GaMnY in P4/nmm, #129 by GGA-PBEsol -> formation energy per atom -0.32 eV/atom
As2Te2Se in R3m by PBE+D3(BJ) (remark: without LO-TO splitting) -> top zone-centre optical mode 209 cm-1
NaSSbTe in Pmm2, #25 by r²SCAN -> calculated E_gap 0.00 eV
MgO₄Zn₃ in Cm, #8, +1% [001] uniaxial strain by PBE+D3(BJ) -> reciprocal of the direction-averaged inverse hole effective mass 0.653 mₑ
Fe5Co2Pt2Ni in P4/mmm by SevenNet-l3i5 (machine-learned potential) (remark: doubtful: it relaxed to a cell whose proportions differ from the given one's by over 8%) -> elastic stiffness constant C44 69.17 GPa, Poisson's ratio (Voigt–Reuss–Hill average) 0.291, longitudinal sound velocity v_l (polycrystalline) 3.878 km/s, polycrystalline transverse sound velocity 2.105 km/s, Debye temperature from elastic wave velocities 302.7 K
HfSe₈Ti₂Zr in C222, #21, biaxial ε_∥ = -2.25%, (010) plane by r²SCAN -> volume per atom 24.6 Å3/atom
Ge₃N₈Si₃ in Pm, #6, biaxial ε_∥ = +2.4%, (001) plane by GGA-PBE -> reciprocal of the direction-averaged inverse hole effective mass 1.216 mₑ, mean in-plane stress σ_∥ (positive = tensile) 8.703 GPa
CoNiPt₂Si₂ in R3m, #160, under 10 GPa by r²SCAN -> unit-cell parameter a 3.778 Å, lattice parameter c 19.02 Å, crystallographic density D_x 11.95 g/cc, nearest-neighbor distance averaged over all atoms 2.251 Å, distance from cobalt to the closest atom in its first coordination shell 2.195 Å, d_max from Co to its first coordination shell 2.292 Å
Sb4Se3SI4 in Pm, +2% uniaxial strain along [100], other dimensions held by PBE+D3(BJ) -> nearest-neighbor distance averaged over all atoms 2.790 Å, distance from selenium to the closest atom in its first coordination shell 2.639 Å, d_max from Se to its first coordination shell 2.807 Å
Na3OCl in Pm-3m, -1% biaxial strain in the (111) plane by DFT-LDA -> calculated smallest valence-to-conduction band gap at the same k-point 2.339 eV
CdO₄Zn₃ in Amm2, #38 by SevenNet-l3i5+D3(BJ) (machine-learned potential) -> lowest ω_opt(Γ) (< 0 if imaginary) 57.23 cm-1
AgORb in I4/mmm, #139, -1.5% biaxial strain parallel to (100), zero out-of-plane strain by r²SCAN -> electron effective mass m* 0.55 mₑ
AuCl₆CuRe in R3, #146 by DFT-LDA -> maximum spin magnetic moment on a single atom 1.551 Bohr magnetons
AuCuO₈Re₂ in I4̄, #82 by GGA-PBE -> calculated E_gap 0.90 eV
GeSi₁₀Sn in Cm, #8 by r²SCAN -> unit-cell parameter a 6.795 Å, unit cell dimension b 11.76 Å, lattice parameter c 6.795 Å, crystallographic density D_x 3.063 g/cc, nearest-neighbor distance averaged over all atoms 2.372 Å, β angle of the conventional unit cell 109.5 °
S₅Se₂Sn₄Te in Cm, #8 by GGA-PBE (remark: doubtful) -> electronic density of states near the Fermi level (within about 0.4 eV) 0.113 states/eV per atom
Mo₂N₇W₅ in P6̄m2, #187, under 4 GPa by r²SCAN -> volume per atom 10.1 Å3/atom
FeO₆RuSc₂ in R3, #146 by PET-OMat-S (machine-learned potential) -> G_Hill 56.89 GPa, isotropic Young's modulus in the Voigt–Reuss–Hill (VRH) scheme 154.2 GPa, elastic stiffness constant C11 270.6 GPa, elastic stiffness constant C12 148.6 GPa, elastic stiffness constant C13 138.7 GPa, elastic stiffness constant C33 219.4 GPa
NbSe2, sheet by GGA-PBEsol (remark: without LO-TO splitting) -> top zone-centre optical mode 290 cm-1
wurtzite BP in P63mc, -0.5% biaxial strain in the (0001) plane by PET-OMat-S (machine-learned potential) (remark: without LO-TO splitting) -> top zone-centre optical mode 808 cm-1 [experiment: unstrained BP (zinc blende, F-43m): highest zone-centre phonon 794 cm⁻¹ (300 K, Raman scattering)]
AuPdSn₈ in C222, #21, biaxial ε_∥ = +1.5%, (001) plane by LDA (VWN) -> calculated E_gap 0.00 eV
Se₃W in P4/ncc, #130, biaxial ε_∥ = -0.5%, (001) plane by r²SCAN+D3(BJ) -> unit-cell parameter a 6.144 Å, lattice parameter c 12.06 Å, crystallographic density D_x 6.140 g/cc, nearest-neighbor distance averaged over all atoms 2.342 Å, distance from tungsten to the closest atom in its first coordination shell 2.238 Å, d_max from W to its first coordination shell 2.446 Å
Ti2WNiSi4 in Pm, -1% biaxial strain in the (100) plane by GGA-PBEsol -> volume per atom 13.6 Å3/atom
K₂O₆PTa in Fm3̄m, #225 by HSE -> calculated smallest valence-to-conduction band gap at the same k-point 4.377 eV
BaK₂S₂ in P3̄m1, #164, +1% [112̄0] uniaxial strain by r²SCAN+rVV10 -> electron effective mass m* 0.36 mₑ
Ge2Sb2SeTe4 in Cm by GGA-PBEsol (remark: doubtful: the gap is so narrow that the bands may be crossed or inverted) -> calculated E_gap 0.08 eV [experiment: Ge2Sb2SeTe4 (alloy, R-3m): band gap 0.59 eV (film, FTIR reflectance and ellipsometry)]
InN₂Sc in R3̄m, #166 by PW91 -> electron effective mass m* 0.72 mₑ
PW in P6̄m2, #187 by GGA-PBE -> K_0 242 GPa
ZrTaWN3 in P3m1, at 10 GPa by rVV10 -> electronic density of states near the Fermi level (within about 0.2 eV) 0.432 states/eV per atom
Cd₂MgO₄Sn in Amm2, #38, -1% [010] uniaxial strain by r²SCAN+D3(BJ) -> volume per atom 14.8 Å3/atom
MoN₃TiV in P3m1, #156 by GGA-PBE -> volume per atom 9.5 Å3/atom
Bi₂CrKO₇ in C2, #5 by r²SCAN (remark: doubtful: it includes the strain energy of another functional's geometry) -> formation energy per atom -1.27 eV/atom